Computed values

## Mg3Rh3In in R-3m
HSE06 results
theoretical band gap: 0.00 eV

## tetragonal LaRbF4 in P4/mmm, No. 123
PBEsol results
formation energy: -3.69 eV/atom

## hexagonal MoZnN2 in P63mc, No. 186, under biaxial strain of +3% in the (10-10) plane
PET-MAD-S 1.6 (machine-learned potential) results
volume: 11.0 Å³/atom

## Li8PoTe3 in Pm-3m
PBEsol results
mean electron effective mass: 0.33 m_e

## In2O3 in R3m
PET-OMat-S (machine-learned potential) results
mean lattice thermal conductivity at 300 K: 5.117 W/(m K)
lattice thermal conductivity across the c axis at 300 K: 5.165 W/(m K)
lattice thermal conductivity along the c axis at 300 K: 5.020 W/(m K)
mean lattice thermal conductivity at 300 K with a single isotope of each element: 5.121 W/(m K)
experiment: In2O3 (Ia-3): thermal conductivity = 10 W/(m K) (300 K), thermal conductivity = 15 W/(m K) (single crystal, 300 K)

## cubic CeO2, under biaxial strain of -2.4% in the (001) plane
optB88-vdW results
energy relative to the unstrained cell: 16.80 meV/atom
mean in-plane stress, positive in tension: -8.380 GPa

## tetragonal MgAs2 in I4122, No. 98, under 3 GPa pressure
PET-MAD-S 1.6 (machine-learned potential) results
volume: 22.8 Å³/atom

## rhombohedral HgMg6Se3Te4 in R3m, No. 160
r2SCAN results
volume: 30.8 Å³/atom

## tetragonal Rb2TeBr4 in I4/mmm, No. 139
GW (G0W0@PBEsol) results
theoretical band gap: 3.89 eV

## trigonal Co3Fe2Si in P-3m1, No. 164
r2SCAN results
remark: without LO-TO splitting
highest zone-center phonon frequency: 329 cm-1

## rhombohedral Al3GaIn3As7 in R3m, No. 160
PBE0-1/3+SOC results
theoretical smallest direct gap: 1.975 eV

## rhombohedral RhRbSe2 in R3m, No. 160
PBEsol results
remark: without LO-TO splitting
highest zone-center phonon frequency: 234 cm-1

## Ge5S4Se in C2/m
r2SCAN results
formation energy: -0.15 eV/atom

## Hf2ZrTiSe8 in C2/m
rVV10 results
formation energy: -1.23 eV/atom

## tetragonal AlLa in I4/mmm, No. 139
r2SCAN results
theoretical band gap: 0.00 eV
experiment: AlLa (Cmcm): band gap = 0 eV (a metal, no gap)

## orthorhombic Al5Nb3 in Pmmm, No. 47
r2SCAN results
volume: 16.2 Å³/atom

## tetragonal CdMgTe2 in P-4m2, No. 115, (001) in-plane biaxial strain of +2.4%, no out-of-plane cell relaxation
evGW0@r2SCAN results
theoretical smallest direct gap: 2.562 eV

## orthorhombic Al3Ga2P4As in Imm2, No. 44, under biaxial strain of +2.4% in the (010) plane
GFN1-xTB (tight binding) results
energy relative to the unstrained cell: 10.24 meV/atom
mean in-plane stress, positive in tension: 3.070 GPa

## monoclinic AgLu3O6 in P2/m, No. 10
MACE-MPA-0 (machine-learned potential) results
lowest optical phonon at the zone centre (negative if imaginary): -147.1 cm⁻¹

## rhombohedral ZnCd6Te7 in R3m, No. 160
Stillinger-Weber (force field) results
remark: without LO-TO splitting
highest zone-center phonon frequency: 259 cm-1

## cubic IrNaK2H6 in Fm-3m, No. 225
PBEsol results
volume: 12.8 Å³/atom

## tetragonal GaZn2LiO4 in I-42m, No. 121
SevenNet-l3i5 (machine-learned potential) results
volume: 11.8 Å³/atom

## Ag4LiI5 in R-3m, on the lattice of Na4LiI5
EV93 results
theoretical band gap: 1.76 eV

## orthorhombic In2GaAsBi2 in Imm2, No. 44
PBEsol results
elastic Debye temperature: 172.0 K